{"formula": "HfZrTi2S8", "case": "Sn substituting for Ti in a sheet, 1 in 6", "xc": "PET-MAD-S 1.6 (machine-learned potential)", "substitution energy [eV]": 3.2}
{"formula": "tetragonal rutile tin dioxide", "case": "Cu_Sn defect, substitution level 1/8", "xc": "HSE06", "remark": "doubtful: the run may have ended in a false, metastable or unconverged electronic or spin state", "calculated width of the largest electronic gap close to E_F [eV]": 1.689, "calculated occupied-unoccupied gap [eV]": 0.000, "total spin magnetic moment of the cell [Bohr magnetons]": 0.000, "highest spin moment of any atom [Bohr magnetons]": 0.003, "expt.": "SnO2 (P42/mnm): band gap 3.7 eV (n-type)"}
{"formula": "Y2Pd4Sn(10-11) slab", "sg": "R-3m", "case": "7.7 Å thick layer", "xc": "WC", "average DOS within approximately ±0.2 eV of the Fermi level [states/eV per atom]": 0.570}
{"formula": "Ti2Mo3", "sg": "C2/m", "xc": "PET-OMAD-S (machine-learned potential)", "volume per atom [Å³/atom]": 15}
{"formula": "Pd25Ge9", "sg": "P-3", "case": "Si_Ge defect (8-fold site), substitution level 1/9", "xc": "r2SCAN+rVV10", "substitution energy [eV]": -0.6}
{"formula": "H4MnAs3NS6", "sg": "R3", "case": "O substituting for N, 1 in 4", "xc": "HSE06", "remark": "doubtful: the k-mesh, or the interpolation on it, may be too coarse", "calculated width of the largest electronic gap close to E_F [eV]": 2.285, "expt.": "undoped H4MnAs3NS6 (R3): band gap 2.08 eV (optical absorption edge)"}
{"formula": "Fe13Co2Pt", "sg": "P4/mmm", "xc": "optB88-vdW", "average DOS within approximately ±0.4 eV of the Fermi level [states/eV per atom]": 0.790, "spin polarization near E_F [%]": -12.01, "highest spin moment of any atom [Bohr magnetons]": 2.592}
{"formula": "Hf4CN3(110) slab", "sg": "P4/mmm", "case": "11.3 Å thick layer", "xc": "r²SCAN", "average nearest-neighbour interatomic distance [Å]": 2.215, "geometric slab thickness excluding atomic radii [Å]": 9.333, "minimum atomic pair distance r_min [Å]": 2.139}
{"formula": "CuGaSi2O6", "sg": "R3", "case": "V_O⁰ defect (next to 1 Cu and 2 Si), supercell size: 40 atoms", "xc": "HSEsol", "calculated width of the largest electronic gap close to E_F [eV]": 2.663, "calculated occupied-unoccupied gap [eV]": 2.663}
{"formula": "Ti3VC2P2", "sg": "P3m1", "xc": "r²SCAN", "calculated energy band gap [eV]": 0.0}
{"formula": "Cu2HgSnTe4", "sg": "I-42m", "case": "Mo substituting for Hg, 1 in 4", "xc": "PBEsol", "remark": "doubtful: the moment doesn't fit the electron count, so bands are partly filled on this k-mesh", "total spin magnetic moment of the cell [Bohr magnetons]": 1.338, "highest spin moment of any atom [Bohr magnetons]": 0.814}
{"formula": "SrPdGe3", "sg": "I4mm", "case": "neutral Sr vacancy, 25-atom cell, from the pure elements", "xc": "r²SCAN", "defect formation enthalpy ΔH_f [eV]": 3.6}
{"formula": "CaY2Ag6", "sg": "P6/mmm", "xc": "HSE06", "average DOS within approximately ±0.4 eV of the Fermi level [states/eV per atom]": 0.501}
{"formula": "V5RhPt4", "sg": "P4/mmm", "case": "Zn_Pt defect (site 1 of 2), x_Zn = 25%", "xc": "r²SCAN", "average DOS within approximately ±0.4 eV of the Fermi level [states/eV per atom]": 0.783}
{"formula": "Mg4In3", "sg": "P63/m", "case": "Si substituting for In, 8.33% Si", "xc": "PBEsol", "average DOS within approximately ±0.4 eV of the Fermi level [states/eV per atom]": 0.421}
{"formula": "Na2TcI6", "sg": "R-3", "case": "Se_I defect, substitution level 1/24", "xc": "r2SCAN+rVV10", "lattice parameter a [Å]": 7.518, "c lattice constant [Å]": 18.68, "avg. dopant–NN distance (3 neighbors) [Å]": 2.932, "relative change in volume per atom [%]": -0.634}